Calculated properties

Calculations on PaTc3C (Pm-3m) with r²SCAN yield a density of 12.18 g/cm³, an energy above competing phases of -74 meV/atom, a cohesive energy of 6.87 eV/atom and a states at Fermi level of 0.47 per eV per atom.
Calculations on Y3Pt5Al6 (P-3m1) with r²SCAN yield a volume of 19.2 Å³/atom.
Calculations on Rh2CuPb (Fm-3m) with r²SCAN yield a volume of 15.4 Å³/atom.
With r²SCAN+rVV10, we obtain for NaTl2VSe4 (I-42m) a formation energy of -0.68 eV/atom.
With r²SCAN, we obtain for LiCa2Tl (Fm-3m) a formation energy of -0.36 eV/atom.
With GGA-PBE, we obtain for Al4SiC4 (P63mc) a bulk modulus of 168 GPa. When Al4SiC4 (P63mc) is measured, the bulk modulus is 182 GPa (powder, 295 K, energy-dispersive synchrotron X-ray diffraction to 6 GPa).
Calculations on CsNiMnF6 (Imma) with r²SCAN+U yield a calculated band gap of 1.71 eV.
With r²SCAN, we obtain for Mg2PdP (Fm-3m) a formation energy of -0.42 eV/atom.
With r²SCAN, we obtain for SrCaFe4As4 (Cmmm) a bulk modulus of 62 GPa.
Calculations on VW4C4N (Pmm2) with r²SCAN yield a calculated band gap of 0.00 eV.
With r²SCAN, we obtain for ZrTaTc2 (Fm-3m) a net magnetic moment of 0.00 μB/atom.
With r²SCAN+rVV10, we obtain for Ac2ZrO4I2 (I4/mmm) a density of 7.31 g/cm³, an energy above competing phases of 223 meV/atom and a cohesive energy of 6.22 eV/atom.
With scattering in proportion to the density of states in r²SCAN, we obtain for CsRb4AuSn4 (I-4) (temperature: 300, doping: 20) a Seebeck coefficient with 10²⁰ electrons per cm³ at 300 K, with scattering in proportion to the density of states of -179 μV/K and a Seebeck coefficient with 10²⁰ holes per cm³ at 300 K, with scattering in proportion to the density of states of 266 μV/K.
With GGA-PBE, we obtain for MgNi2H3 (I4/mmm) a formation energy of -0.19 eV/atom.
Calculations on BeTa2O4 (Pmn2_1) (non-spin-polarized) with r²SCAN yield a volume of 10.4 Å³/atom.
With r²SCAN+rVV10, we obtain for CrOF (I4/m) a formation energy of -2.66 eV/atom.
With an optimally tuned hybrid with spin-orbit coupling, we obtain for Pb2InSbO6 (R3) a calculated band gap of 3.26 eV.
With r²SCAN+rVV10, we obtain for AlP3O9 (R32) a volume of 15.4 Å³/atom. Experimentally, AlP3O9 (P21/c) has a volume of 13.98 Å³/atom (296 K, diffraction).
Calculations on LiTlS2 (I-42d) with HSE06 yield a calculated band gap of 2.20 eV.
With GGA-PBE, we obtain for La2Rh5B4 (Fmmm) a density of 8.76 g/cm³, an energy above competing phases of -34 meV/atom, a cohesive energy of 6.34 eV/atom and a states at Fermi level of 0.37 per eV per atom.
With HSEsol, we obtain for NaAgSnSe2 (Pmn2_1) a calculated band gap of 0.44 eV.
With r²SCAN, we obtain for RbLi4GaO4 (C2221) a formation energy of -1.97 eV/atom.
With r²SCAN, we obtain for Nb3N4 (I-43d) a density of 8.04 g/cm³, an energy above competing phases of 359 meV/atom, a cohesive energy of 6.35 eV/atom and a states at Fermi level of 0.75 per eV per atom.
With GGA-PBEsol, we obtain for Sc2TiIr5B2 (P4/mbm) a density of 13.88 g/cm³ and a states at Fermi level of 0.24 per eV per atom.
With GGA-PBE, we obtain for Ti6O (P-31c) a density of 4.68 g/cm³, an energy above competing phases of -14 meV/atom, a cohesive energy of 5.79 eV/atom and a states at Fermi level of 0.60 per eV per atom.
Calculations on ScHO (F-43m) with diffusion Monte Carlo on cohesion (with LDA's fixed nodes) yield a cohesive energy by diffusion Monte Carlo of 5.36 eV per atom.
With r²SCAN+rVV10, we obtain for Pb(OH)2 (P31m) a formation energy of -1.07 eV/atom. Experimentally, Pb(OH)2 (phase not stated) has a formation enthalpy of -515.9 kJ/mol (298 K, precipitated).
With HSEsol, we obtain for LuGeCl7 (R-3) a volume of 39.5 Å³/atom.
Calculations on CuCo4GaSe6 (C222) with r²SCAN yield a volume of 21.3 Å³/atom.
With r²SCAN+rVV10, we obtain for LiAlS2 (I-42d) a volume of 19.6 Å³/atom.
With r²SCAN+U, we obtain for MnCl2 (P4_2/nmc) a formation energy of -1.56 eV/atom. In experiments on MnCl2 (CdI2 type), the formation enthalpy is -481 kJ/mol.
Calculations on Rh2HgBi6 (R-3) with r²SCAN+D4 yield a formation energy of -0.11 eV/atom.